DFT results

Within GGA-PBEsol, cobalt antimonate (space group P-31m) is found to have a lowest optical phonon frequency at Γ (imaginary shown as negative) of 105.6 1/cm.

Within HSE06 hybrid DFT, O₆SSb₂ (space group Ccce) (on the lattice of Sb2SeO6) is found to have an E_onset (α = 10 μm⁻¹) of 4.073 eV, a spectral reflectance at 589 nm of 14.50 %, an index of refraction at 589 nm of 2.230, an optical constant k at λ = 589 nm of 0.000, an index of refraction at 193 nm of 2.280 and an optical constant k at λ = 193 nm of 1.387.

the barium calcium manganese oxide BaCaMnO₄ (space group I4mm) was studied in vdW-DF (remark: doubtful: it includes the strain energy of another functional's geometry), where its formation energy equals -2.7 eV per atom.

the Ca-Zn-Al-Sn compound Ca₂Zn₄AlSn₃ (space group C222) was studied in optB86b-vdW (remark: doubtful: it includes the strain energy of another functional's geometry), where its formation energy equals -0.3 eV per atom.

Ag₂MnSb₂Te₆ (space group C2/m) was studied in GGA-PBEsol, where its volume per atom equals 27 Å³/atom.

Within PET-MAD-S 1.6 (machine-learned potential), the Ta-Ag compound Ta₃Ag (space group Pm-3n) is found to have a volume per atom of 18 Å³/atom.

Within SCAN, NiAu2 (space group Cmmm) (Cmmm order) is found to have a relative energy E_rel (reference: I4/mmm ordering) of 40.30 meV/atom.

the barium strontium rhodium oxide BaSr₂RhO₅ (space group Immm) was studied in HSE06 hybrid DFT, where its calculated band gap equals 0.0 eV.

Within MACE-MPA-0 (machine-learned potential), the W-Cu compound WCu₇ (space group I4/mmm) is found to have a volume per atom of 13 Å³/atom.

Within r²SCAN+D3(BJ), C₆H₄N₂O₄ (space group P2₁/c) (at 4.5 GPa) (remark: doubtful) is found to have a hole effective mass (harmonic mean over directions) of 2.324 m_e.

quaternary Heusler CoCrFeGe (space group F-43m) (-0.8% biaxial strain in the (001) plane) was studied in DFT-LDA, where its volume per atom equals 11 Å³/atom.

ordered Cd₀.₂₅Hg₀.₇₅S (space group P-43m) (+3% biaxial strain in the (110) plane) was studied in r²SCANh, where its calculated band gap equals 0.5 eV.

MgAl2Te4 (space group Ama2) was studied in DFT-LDA, where its hole effective mass (harmonic mean over directions) equals 0.615 m_e.

Sr2BaAsPO8 (space group R3m) was studied in mTASK, where its calculated direct band gap equals 6.806 eV.

the Na-Ba-Hg-Bi compound NaBaHgBi (space group F-43m) (+1% biaxial strain in the (111) plane) was studied in HSE06 hybrid DFT, where its lattice parameter along the a axis equals 8.183 angstrom, its crystallographic density D_x equals 6.909 g cm⁻³, its average nearest-neighbor distance equals 3.479 angstrom, its shortest Ba–neighbor distance in the first coordination shell equals 3.529 angstrom, its longest center-to-vertex distance in the Ba coordination polyhedron equals 3.549 angstrom and its out-of-plane strain ε_⊥ for the (111) orientation equals -0.903 %.

α-strontium aluminate (-1% biaxial strain in the (010) plane) was studied in PET-OMat-S (machine-learned potential), where its volume per atom equals 14 Å³/atom. Measurements on unstrained SrAl2O4 (P21) find a volume of 13.71 Å³/atom (diffraction).

Within DFT-LDA, HfPtCuIn (space group P4222) is found to have an average DOS within approximately ±0.4 eV of the Fermi level of 0.503 states/eV per atom.

Within r2SCAN meta-GGA, the V-Mn-Co compound V₆MnCo (space group Cmmm) is found to have an average DOS within approximately ±0.4 eV of the Fermi level of 0.851 states/eV per atom.

the rubidium thallium iodide RbTl₃I₄ (space group Cmmm) was studied in GGA-PBEsol, where its Debye temperature Θ_D from the average sound velocity equals 100.3 K.

beta-oxygen (space group R-3m) (+2% biaxial strain in the (0001) plane, other dimensions held) was studied in HSE06+D3, where its net magnetization equals 1.0 μ_B/atom.

the zinc copper sulfide ZnCu₃S₄ (space group P-43m) was studied in r2SCAN meta-GGA, where its lattice parameter along the a axis equals 5.221 angstrom, its crystallographic density D_x equals 4.482 g cm⁻³ and its average nearest-neighbor distance equals 2.253 angstrom.

Within GGA-PBEsol, CePt2Zn3 (space group P6/mmm) (-2% biaxial strain in the (0001) plane) is found to have a near-E_F spin polarization of 29.48 %, a strain energy of 7.544 meV/atom and a mean in-plane normal stress in the tension-positive convention of -3.784 GPa.

Within MS-PBEl, sodium hexafluoroaluminate (space group I4/mmm) (at 15 GPa) is found to have a volume per atom of 12 Å³/atom. Experimentally, Na3AlF6 (P21/c) at ambient pressure has a volume of 11.72 Å³/atom (diffraction).

the niobium indium tin carbide Nb₄InSnC₂ (space group P-6m2) was studied in WC, where its average DOS within approximately ±0.2 eV of the Fermi level equals 0.493 states/eV per atom.

the manganese cobalt silicide Mn₂Co₃Si (space group Cmmm) (+3% biaxial strain in the (001) plane) was studied in BEEF-vdW, where its net magnetization equals 1.5 μ_B/atom.

CSiTi₃ (space group Pm-3m) was studied in RPA@r²SCAN, where its formation energy equals -0.6 eV per atom.

Within SOGGA, yttrium disilicide (space group P6/mmm) (+3.38% shear strain between [1-100] and [11-20]) is found to have an average DOS within approximately ±0.2 eV of the Fermi level of 0.572 states/eV per atom and a mean magnitude of the group velocity on the Fermi surface of 6.813 10⁵ m/s.

Within DFT-LDA, the Ti-Ru-Ni-Al compound Ti₄Ru₂NiAl₉ (space group P4mm) (+1% uniaxial strain along [001]) is found to have an average DOS within approximately ±0.4 eV of the Fermi level of 0.708 states/eV per atom.

strontium titanate (space group P4mm) was studied in GGA-PBEsol, where its lattice parameter along the a axis equals 3.894 angstrom, its c lattice constant equals 3.904 angstrom, its crystallographic density D_x equals 5.147 g cm⁻³, its average nearest-neighbor distance equals 2.082 angstrom and its shortest Ti nearest-neighbor distance equals 1.896 angstrom. As measured, SrTiO3 (cubic, Pm-3m) has a density of 5.116 g/cm³ (single crystal, 293 K).

Ge₂Sb₄SeTe₇ (space group Pm) (+1.12% shear strain between [010] and [001]) was studied in HSE06 hybrid DFT, where its calculated band gap equals 0.4 eV.

Within WC, the cesium potassium tin arsenide CsKSn₂As₂ (space group P3m1) is found to have a hole effective mass (harmonic mean over directions) of 0.277 m_e.

TiNbCo5Al (space group Pmm2) was studied in DFT-LDA, where its average DOS within approximately ±0.2 eV of the Fermi level equals 0.782 states/eV per atom.